WMoTe<sub>4</sub> (P-6m2)
functional: r²SCAN+rVV10
remark: doubtful
electron band mass: 0.48 m0

YAlO3 (R32), on the lattice of ScAlO3
functional: DFT-PBE
theoretical minimum direct energy gap: 4.913 eV

Mg<sub>3</sub>ZnO<sub>4</sub> (P4/mmm)
functional: DFT (LDA)
theoretical E<sub>g</sub>: 2.5 eV

B1 NaI, at 4 GPa
functional: DFT (r2SCAN)
volume: 29 Å^3/atom
experiment: NaI (Fm-3m) at ambient pressure: volume = 33.90 Å³/atom (diffraction)

ZrS<sub>2</sub> (Pca2<sub>1</sub>), +1.5% uniaxial strain along [100], other dimensions held
functional: rev-vdW-DF2
electron band mass: 0.78 m0

Fe3Mn (Pm-3m)
functional: DFT (LDA)
remark: doubtful
average DOS within approximately ±0.2 eV of the Fermi level: 1.563 states/eV per atom
avg. Fermi velocity v<sub>F</sub>: 3.023 10⁵ m/s

Na<sub>2</sub>CO<sub>3</sub> (C2/m), +1% biaxial strain in the (010) plane
functional: GLLB-SC
electron band mass: 0.67 m0

Mn<sub>2</sub>PdCdSb<sub>2</sub> (R3m)
functional: DFT-PBEsol
remark: not the ground state
calculated density: 7.399 g/cc
average nearest-neighbour interatomic distance: 2.667 angstrom
a-axis lattice constant: 4.456 angstrom
c: 22.40 angstrom
average distance from the Pd site to its 8 nearest neighbors: 2.677 angstrom